DFT results

Crystal & Symmetry & System & Theory & Result & experiment \\
\hline
cubic strontium difluoride & Fm-3m, cubic & (110) plane strained biaxially by +2% & rSCAN & volume 16 Å³ per atom & unstrained SrF2 (Fm-3m): volume 15.54 Å³/atom (diffraction) \\
boron nitride & Fmm2, orthorhombic & under uniaxial strain of -3% in the [001] direction, other dimensions fixed & rev-vdW-DF2 & mean nearest-neighbour (NN) spacing 1.416 Å; shortest center-to-vertex distance in the N coordination polyhedron 1.416 Å; maximum first-shell N–neighbour separation r_max 1.434 Å & - \\